First-principles data

W2Ru7Co in P3m1, +2.25% shear strain between [1-100] and [0001] / HSE06 (remark: doubtful: the cells may be in different spin or electronic states, so their differences needn't come from the stated change) / net magnetization: 0.17 μ_B/atom
ZrNi7 in No. 187 / MACE-MPA-0 (machine-learned potential) / lowest optical-branch frequency at the BZ center (negative for an imaginary mode): 91.77 cm-1
BaPdZn3 in No. 221 / HSE06 / Poisson's ratio (Hill): 0.320 / polycrystalline P-wave velocity: 3.715 km/s / transverse acoustic velocity vT in polycrystalline form: 1.913 km/s / ΘD (elastic): 221.3 K
ordered La2Y2Sn0.5Ge1.5N in No. 38 / MACE-MPA-0 (machine-learned potential) / bulk modulus K: 63 GPa
Cd4OS3 in Pmn21 / r2SCAN / hole eff. mass (directional harmonic avg.): 0.391 m₀
ordered Cd0.2Zn0.8S0.4Se0.6 in No. 160, (0001) in-plane biaxial strain of +2.4% / HSE06 / unit-cell parameter a: 4.109 Å / unit cell dimension c: 48.49 Å / crystal density: 4.741 g/cm^3 / ⟨dNN⟩: 2.427 Å / smallest first-neighbour distance of zinc: 2.343 Å / distance from Zn to its farthest first-shell neighbor: 2.499 Å
Rb2CaCl2I2 in No. 139 / DD-r2SCANH / calculated Eg (direct): 6.721 eV
MgCd3SSe3 in P3m1, -3% biaxial strain in the (0001) plane / r2SCAN / hole eff. mass (directional harmonic avg.): 0.373 m₀ / total energy per atom referenced to zero strain: 14.31 meV per atom / average in-plane stress (tensile positive): -2.728 GPa
ordered Ba0.5Sr0.5Zn in No. 160 / MACE-MPA-0 (machine-learned potential) / bulk modulus K: 15 GPa
NaBaTeF in No. 129 / PET-MAD-S 1.6+D3(BJ) (machine-learned potential) / Hill-averaged shear modulus GH: 18.55 GPa / modulus of elasticity (Hill average): 46.97 GPa / c11: 67.06 GPa / c12: 12.16 GPa / c13: 25.69 GPa / c33: 42.19 GPa
BaLa2Nb2O9 in I4/mmm / rev-vdW-DF2 / strong-absorption edge at α = 10 × 10⁴ cm⁻¹: 3.096 eV / R at 589 nm: 19.43 % / 589 nm refractive index: 2.576 / Im(ñ) at 589 nm: 0.005 / 193 nm refractive index: 2.168 / Im(ñ) at 193 nm: 0.917
RbNaRhF6 in No. 149 / LDA / DOS near EF (about ±0.2 eV): 0.891 states/eV per atom / DOS spin polarization near EF: -96.88 % / largest local magnetic moment (spin contribution): 0.653 μB
B20-type MnGe, (111) in-plane biaxial strain of +2% / HSE06 / calculated band-gap energy: 0.00 eV [lab value: unstrained MnGe (P213): band gap = 0 eV (a metal, no gap)]
Sr3RuFe2O9 in P-3m1, -0.5% biaxial strain in the (11-20) plane / r2SCAN / net magnetization: 0.75 μ_B/atom
Hf3WO8 in P-4m2 / r2SCAN / volume: 10.7 Å3/atom
Mg4MnSTe4 in No. 82 / LAK / calculated band-gap energy: 2.50 eV
Ti2Ir3Ru3 in No. 164 / r2SCAN / crystal density: 14.23 g/cm^3 / ⟨dNN⟩: 2.618 Å / unit-cell parameter a: 5.468 Å / unit cell dimension c: 8.795 Å / average of the 12 shortest interatomic distances from the Ti site: 2.723 Å
Ba2RhPdSn4 in No. 38, at a pressure of 3 GPa / PBEsol+DMFT / maximum PM-phase persistent d-shell moment: 0.035 μB / max. instantaneous d moment: 1.087 μB / quasiparticle mass renormalization: 1.020
CrMo3 in No. 225, at a pressure of 5 GPa / LDA / volume: 13.8 Å3/atom
RbKTe5 in No. 8 / vdW-DF-C09 / enthalpy of formation: -0.58 eV per atom
CrBi3Se6S2 in No. 12, at the lattice parameters of CrSb3Se6S2 / r2SCAN+rVV10 / calculated band-gap energy: 0.00 eV
Ta2Pt in No. 139 / LDA (remark: doubtful: it includes the strain energy of another functional's geometry) / enthalpy of formation: -0.41 eV per atom
Nb2Cu3Al in No. 194 / MACE-MPA-0 (machine-learned potential) / bulk modulus K: 153 GPa
Sr4Ni3PdIn4 in Pm, -2% biaxial strain in the (010) plane / r2SCAN / unit-cell parameter a: 7.377 Å / length of lattice vector b: 4.615 Å / unit cell dimension c: 8.212 Å / crystal density: 6.489 g/cm^3 / ⟨dNN⟩: 2.818 Å / smallest first-neighbour distance of indium: 2.637 Å
Sr2AuP in No. 160, at the lattice parameters of Ba2AuP / WC / calculated band-gap energy: 0.93 eV
RuAuCd2In2 in No. 123 / MACE-MPA-0 (machine-learned potential) / enthalpy of formation: 0.03 eV per atom
ordered Ba0.5Ca0.5Pb2 in No. 62 / r2SCAN / unit-cell parameter a: 9.520 Å / length of lattice vector b: 7.253 Å / unit cell dimension c: 11.80 Å / crystal density: 8.206 g/cm^3 / ⟨dNN⟩: 3.220 Å / smallest first-neighbour distance of calcium: 3.204 Å
Ga5Al3P6As2 in Cm / B1WC / calculated Eg (direct): 2.512 eV
In5Ga3Te4Se4 in P3m1 / LDA (remark: doubtful: it includes the strain energy of another functional's geometry) / enthalpy of formation: -0.35 eV per atom
ordered In0.6Al0.4P0.6As0.4 in No. 160 / PBEsol / hole eff. mass (directional harmonic avg.): 0.168 m₀
NbVS2Se2 in No. 164, spins antiparallel between neighbouring (0001) planes / PBEsol / net magnetization: 0.00 μ_B/atom
Nb2MoRu in No. 225 / HSE06 / bulk modulus K: 254 GPa